With vdW-DF-cx, we obtain for YLuTa2S8 (P2/m) (2 + 2 superlattice) (remark: doubtful: it includes the strain energy of another functional's geometry) a formation energy from the elements of -1.57 eV atom⁻¹.
With PBEsol, we obtain for CdHgSe2 (R-3m) an electronic density of states near the Fermi level (within about 0.4 eV) of 0.393 states/eV per atom.
With r²SCAN, we obtain for HfZrNi<sub>2</sub>Cu<sub>2</sub>Al<sub>2</sub> (P3m1) (m/n superlattice, m = 1, n = 1) an electronic density of states near the Fermi level (within about 0.4 eV) of 0.456 states/eV per atom.
With WC, we obtain for Nb2Ir3Ru3 (P-6m2) (1 + 1 superlattice) (remark: doubtful: it includes the strain energy of another functional's geometry) a formation energy from the elements of -0.39 eV atom⁻¹.
With HSE06, we obtain for Pd<sub>2</sub>Pb<sub>2</sub>SeS (Pc) (m/n superlattice, m = 2, n = 2) (remark: doubtful: it includes the strain energy of another functional's geometry) a formation energy from the elements of -0.42 eV atom⁻¹.
Calculations on MnCoNi<sub>2</sub> (P4/mmm) with PET-OMat-S (machine-learned potential) yield a C<sub>44</sub> of 127.3 GPa and an isotropic Poisson ratio (VRH) of 0.273.
With SCAN, we obtain for ScInTe<sub>2</sub> (P-3m1) (m/n superlattice, m = 1, n = 1) an electronic density of states near the Fermi level (within about 0.4 eV) of 0.140 states/eV per atom.
With PET-OMAD-S (machine-learned potential), we obtain for Y<sub>3</sub>PSbAs (P4/mmm) (m/n superlattice, m = 1, n = 1) a compression modulus of 75 GPa.
Calculations on Ti<sub>2</sub>Tc<sub>2</sub>NiPdAl<sub>2</sub> (P-4m2) (m/n superlattice, m = 2, n = 2) with PET-OMat-S (machine-learned potential) yield a formation energy from the elements of -0.59 eV atom⁻¹.
Calculations on Sc3Pt2 (P-3m1) with PET-MAD-S 1.6 (machine-learned potential) yield a C<sub>44</sub> of 51.38 GPa, an isotropic Poisson ratio (VRH) of 0.332, an aggregate compressional wave velocity V<sub>P</sub> of 4.356 km/s, a polycrystalline transverse sound velocity of 2.187 km/s and a Θ<sub>D</sub> (elastic) of 267.7 K.
Measurements on SrAgBi (P63/mmc) find a volume of 29.10 Å³/atom (diffraction). Calculations on SrAgBi (P63mc) with HSE06 yield an atomic volume of 30.4 Å³/atom.
With r²SCAN, we obtain for Nb<sub>2</sub>NiPt (Pmm2) (m/n superlattice, m = 3, n = 3) an electronic density of states near the Fermi level (within about 0.4 eV) of 0.872 states/eV per atom.
With MACE-MPA-0 (machine-learned potential), we obtain for LaGaTeSe (Pm) (m/n superlattice, m = 2, n = 2) a Θ<sub>D</sub> (elastic) of 214.8 K.
Experimentally, SrFeO2 (P4/mmm) has an ordered moment of 3.6 μB (for Fe, at 10 K, by neutron diffraction, on a powder). Calculations on SrFeO<sub>2</sub> (Cmcm) with HSE06 yield a largest on-site spin moment of 3.523 μ_B.
With r²SCAN, we obtain for rock-salt VN (Fm-3m) an electronic density of states near the Fermi level (within about 0.4 eV) of 0.846 states/eV per atom.
With PET-OMAD-S (machine-learned potential), we obtain for LaRhBN (P4/nmm) an atomic volume of 13.8 Å³/atom.